{"formula": "orthorhombic Al2Bi3Ga2P", "sg": "Amm2", "xc": "DFT (PBEsol)", "remark": "without LO-TO splitting", "top optical phonon [cm-1]": 363}
{"formula": "Sn2Sb2Te5", "sg": "P-3m1", "xc": "HSE06 hybrid DFT", "computed smallest direct gap [eV]": 0.503}
{"formula": "tetragonal AgCuSe4SiZn", "sg": "I-4", "xc": "TASK", "mean electron mass [m_e]": 0.19}
{"formula": "tetragonal B2GeMgN4", "sg": "I-42m", "case": "ε_[100] = +2.4%, uniaxial", "xc": "MACE-MPA-0 (machine-learned potential)", "energy relative to the unstrained cell [meV/atom]": 3.338, "uniaxial stress, positive in tension [GPa]": 5.311}
{"formula": "tetragonal Al6NbPt4Ta", "sg": "I4/mmm", "xc": "PET-OMat-S (machine-learned potential)", "energy of formation [eV/atom]": -0.72}
{"formula": "tetragonal HfIn2Li2Zn", "sg": "I4mm", "xc": "r2SCAN meta-GGA", "density of states within about 0.4 eV of the Fermi level [states/eV per atom]": 0.336, "highest zone-centre vibration of the computed cell [cm⁻¹]": 381.3, "energy of mixing from Li2HfZn3 and Li2HfIn3 in the P4/mmm structure [meV/atom]": -3.901}
{"formula": "orthorhombic As4GeK4Si", "sg": "I222", "xc": "HLE17", "mean electron mass [m_e]": 1.86}
{"formula": "orthorhombic ordered Mg0.5Zn0.5Te", "sg": "Pmc21", "xc": "DFT (PBEsol)", "energy of formation [eV/atom]": -0.59}
{"formula": "cubic AlCo2Mn", "sg": "Fm-3m", "case": "biaxially strained by +0.8% in the (001) plane", "xc": "HSE12s", "remark": "doubtful", "lowest optical phonon at the zone centre (negative if imaginary) [cm⁻¹]": 170.8}
{"formula": "cubic F6PdTl2", "sg": "Fm-3m", "xc": "SevenNet-l3i5 (machine-learned potential)", "volume [Å³/atom]": 17.9}
{"formula": "monoclinic CdHgSe3Zn", "sg": "Cc", "case": "uniaxially strained by +2% along [010], zero transverse strain", "xc": "HSE06 hybrid DFT", "computed smallest direct gap [eV]": 1.026, "energy relative to the unstrained cell [meV/atom]": 2.884, "uniaxial stress, positive in tension [GPa]": 1.691}
{"formula": "tetragonal gallium arsenide", "sg": "P42/mnm", "xc": "r2SCAN meta-GGA", "volume [Å³/atom]": 24.0, "experimental value": "GaAs (F-43m): volume 22.59 Å³/atom (diffraction)"}
{"formula": "rhombohedral Hg4MgS3Te2", "sg": "R3m", "xc": "DFT-LDA", "volume [Å³/atom]": 28.0}
{"formula": "cubic Cu3SbSe4", "sg": "P-43m", "xc": "HSE06 hybrid DFT", "remark": "doubtful: it includes the strain energy of another functional's geometry", "energy of formation [eV/atom]": -0.26, "experimental value": "Cu3SbSe4 (I-42m): formation enthalpy -178.6 kJ/mol, or -0.2314 eV/atom (298 K, EMF)"}
{"formula": "tetragonal K2Se4TlV", "sg": "I-42m", "case": "at 1.5 GPa", "xc": "r2SCAN meta-GGA", "static permittivity": 12.8}
{"formula": "trigonal ordered In0.5Ga0.5Bi", "sg": "P3m1", "xc": "DFT (PBEsol)", "lowest optical phonon at the zone centre (negative if imaginary) [cm⁻¹]": 16.27}
{"formula": "InAlP2", "sg": "P-4m2", "case": "-1.5% biaxial strain in the (100) plane", "xc": "GFN1-xTB (tight binding)", "volume [Å³/atom]": 23.4}
{"formula": "tetragonal Bi2CsMg2Rb", "sg": "P4mm", "xc": "DD-RSH-CAM", "computed band gap [eV]": 1.02}
{"formula": "orthorhombic B4Co2LaRu2Y", "sg": "C222", "case": "ε_[100] = -0.75%, uniaxial", "xc": "DFT (PBEsol)", "density of states within about 0.2 eV of the Fermi level [states/eV per atom]": 0.320, "energy relative to the unstrained cell [meV/atom]": 0.826, "uniaxial stress, positive in tension [GPa]": -2.321}
{"formula": "RuFeO3", "sg": "Amm2", "xc": "SevenNet-0 (machine-learned potential)", "remark": "not the ground state; doubtful: it relaxed to a cell whose proportions differ from the given one's by over 8%; without LO-TO splitting", "top optical phonon [cm-1]": 467}
{"formula": "cubic Ba2InO6P", "sg": "Fm-3m", "case": "biaxially strained by +2.25% in the (001) plane, cell otherwise fixed", "xc": "r2SCAN meta-GGA", "lowest optical phonon at the zone centre (negative if imaginary) [cm⁻¹]": 131.2}
{"formula": "monoclinic Ca2Cd3Se4Te", "sg": "Cm", "xc": "optB88-vdW", "computed band gap [eV]": 0.56}
{"formula": "orthorhombic O4PtRu", "sg": "Cmmm", "case": "biaxially strained by -1.2% in the (001) plane", "xc": "HSE06 hybrid DFT", "remark": "doubtful: the run may have ended in a false, metastable or unconverged electronic or spin state", "computed band gap [eV]": 0.00}
{"formula": "triclinic scandium dioxide", "sg": "P-1", "xc": "DFT (PBEsol)", "density of states within about 0.2 eV of the Fermi level [states/eV per atom]": 0.312}
{"formula": "ZrTiSnS6", "sg": "P3m1", "case": "-1% uniaxial strain along [11-20]", "xc": "PET-OMAD-S+D3(BJ) (machine-learned potential)", "remark": "without LO-TO splitting", "top optical phonon [cm-1]": 374}
{"formula": "tetragonal ordered Cd0.25Mg0.75O", "sg": "P-4m2", "xc": "AM05", "lowest optical phonon at the zone centre (negative if imaginary) [cm⁻¹]": 87.52}
{"formula": "triclinic CdPb5S2Se4", "sg": "P1", "xc": "MACE-MPA-0 (machine-learned potential)", "energy of formation [eV/atom]": -0.54}
{"formula": "tetragonal Cu2LaSc", "sg": "P4/mmm", "case": "lattice parameters set to LaScZn2 values", "xc": "HSE06 hybrid DFT", "lowest optical phonon at the zone centre (negative if imaginary) [cm⁻¹]": 62.75}
{"formula": "orthorhombic InN3ScY", "sg": "Imm2", "case": "biaxially strained by -1.5% in the (001) plane, cell otherwise fixed", "xc": "RS-DDH", "computed smallest direct gap [eV]": 2.342}
{"formula": "cubic Ba2FeO6Sb", "sg": "Fm-3m", "xc": "r2SCAN meta-GGA", "remark": "not the ground state; doubtful", "hole mass (harmonic mean over directions) [m_e]": 0.674}
{"formula": "wurtzite-kesterite Ag2S4SiZn", "xc": "DFT-LDA", "volume [Å³/atom]": 19.6}
{"formula": "tetragonal ordered Ga0.25Al0.75As", "sg": "P-4m2", "xc": "evGW0@PBEsol", "computed band gap [eV]": 1.91, "experimental value": "Ga0.25Al0.75As (alloy, F-43m): band gap 2.0 eV (300 K, indirect, Schottky barrier photoresponse)"}